Calculated properties

Crystal	Space group	Case	Functional	Volume [Å³ per atom]	experiment
La2Cu2Au3	C2/m, No. 12	-	SG4	20.1	-
C2H8FN4O4P	Cc	-0.5% uniaxial strain along [001]	HSE06+D3	9.2	unstrained C2H8FN4O4P (Cc): volume = 9.40 Å³/atom (120 K, diffraction)